Calculated properties

With MS-PBEl, we obtain for CsC2 in I4/mmm a volume of 33.0 Å^3/atom. Calculations on potassium orthovanadate in Imm2 with DFT-HSE06 yield a lowest zone-center optical phonon frequency (negative if imaginary) of -91.14 cm^-1. Calculations on VMoSe3Te in P3m1 (on the lattice of TaMoSe3Te) with rVV10 yield a computed E_gap of 0.00 eV. Calculations on Al8P4As3Sb in P3m1 with GFN1-xTB (tight binding) yield a lowest zone-center optical phonon frequency (negative if imaginary) of 12.48 cm^-1. Calculations on LiRbBr2 in R-3m with DFT-PBEsol yield a lowest zone-center optical phonon frequency (negative if imaginary) of 69.62 cm^-1, an average electronic part of the relative permittivity of 3.063, a directionally averaged long-wavelength refractive index of 1.750 and a Δn (n_e − n_o) of 0.023. With DFT-PBEsol, we obtain for Ga5PAs3Sb in R3m (+0.75% uniaxial strain along [11-20]) a volume of 23.3 Å^3/atom. With DFT-PBEsol, we obtain for Ba3Se2Te in P-3m1 a computed E_gap of 1.53 eV. With DD-RSH-CAM, we obtain for ZnYAsS in R-3m (on the lattice of YZnPS) a computed E_gap of 1.65 eV. With HISS+SOC, we obtain for chalcopyrite CuGaTe2 in I-42d (+3% uniaxial strain along [100]) a volume of 27.6 Å^3/atom. With PET-OMAD-S (machine-learned potential), we obtain for Cd2Hg2SSe3 in P3m1 (remark: without LO-TO splitting) a highest-frequency Γ mode without LO–TO splitting of 251 cm^-1. With DFT (LDA), we obtain for CdGePAs in I212121 a formation energy of -0.07 eV atom⁻¹. Calculations on Bi2S2Te in C2/m (-1.5% uniaxial strain along [100]) with rVV10 (remark: doubtful: it relaxed to a cell whose proportions differ from the given one's by over 8%) yield a strain energy of 1.097 meV per atom and a uniaxial stress (tension positive) of -0.784 GPa. Calculations on AlAu2CaS4 in I-42m with SevenNet-0 (machine-learned potential) yield a lowest zone-center optical phonon frequency (negative if imaginary) of -56.55 cm^-1. Calculations on Pt8WMo in P4/m with OFR2 yield a computed E_gap of 0.00 eV. Calculations on tantalum diselenide in R-3m (-0.75% uniaxial strain along [11-20]) with rVV10 yield a lowest zone-center optical phonon frequency (negative if imaginary) of 136.5 cm^-1. Calculations on manganese monogermanide in P6/mmm (on the lattice of MnSn) with DFT-HSE06 yield a N(E) within ~0.2 eV of E_F of 0.341 states/eV per atom, an electron spin polarization in an energy window around E_F of 4.09 % and a maximum spin magnetic moment on a single atom of 4.425 μB. Experiment gives unstrained MnGe (B20 cubic, P213) an ordered moment of 1.83 μB (for Mn, 10 K, neutron powder diffraction). Calculations on GaZnSc2 in P4/mmm with DFT-PBEsol yield a Debye temperature Θ_D from the average sound velocity of 384.7 K. Calculations on AuPtIrHf in Pmmm with DFT-PBEsol (remark: without LO-TO splitting) yield a highest-frequency Γ mode without LO–TO splitting of 173 cm^-1. Calculations on Fe3Mn in Pm-3m with MEAM (force field) yield a bulk elastic modulus of 164 GPa. With DFT-PBEsol, we obtain for Ti3ZnAlIn in I4/mmm a formation energy of -0.27 eV atom⁻¹. With B3PW91, we obtain for Rb3BAs2 in C2/c a computed E_gap of 2.50 eV. Calculations on TiTlAg3S4 in P-43m with vdW-DF3-opt2 yield a formation energy of -0.62 eV atom⁻¹. Calculations on Ge2TeSe4S2 in C2 (-3% uniaxial strain along [010], other dimensions held) with LAK yield a N(E) within ~0.2 eV of E_F of 0.065 states/eV per atom. Calculations on BaZnBiF in P4/nmm with PET-MAD-S 1.6 (machine-learned potential) yield a formation energy of -1.93 eV atom⁻¹. With PET-OMAD-S (machine-learned potential), we obtain for VWN2 in Pmm2 (remark: without LO-TO splitting) a highest-frequency Γ mode without LO–TO splitting of 620 cm^-1. With HISS, we obtain for TaRu4Al3 in P4/mmm a computed E_gap of 0.00 eV. With DFT-HSE06, we obtain for NiPdAg3 in P2/m (at 4 GPa) (remark: doubtful) a volume of 15.6 Å^3/atom. Calculations on Nb2HfC2N in P3m1 with DFT-PBEsol yield a lowest zone-center optical phonon frequency (negative if imaginary) of 117.4 cm^-1. Calculations on Pt3Rb2Se4 in Fmmm with DFT-r2SCAN yield an average electron effective mass of 0.68 mₑ. Calculations on Mg2Ba2SeS3 in Pmm2 with PET-MAD-S 1.6 (machine-learned potential) yield a Voigt–Reuss–Hill shear modulus of 26.66 GPa, an E_Hill of 67.88 GPa, a frequency of the highest optical mode at Γ in the computed cell of 339.8 cm^-1, a mixing energy relative to BaMgS2 and BaMgSe2 in the Pmmn structure of -10.84 meV per atom, a Poisson's ratio ν_H in the Hill approximation of 0.273 and a polycrystalline longitudinal elastic wave velocity v_l of 4.659 km/s. With DFT-HSE06, we obtain for Hg2V in I4/mmm (remark: doubtful: the cell isn't fully relaxed) a volume of 20.1 Å^3/atom. With DFT-r2SCAN, we obtain for scandium monotelluride in P63/mmc (-0.8% biaxial strain in the (0001) plane) a lowest zone-center optical phonon frequency (negative if imaginary) of 75.19 cm^-1.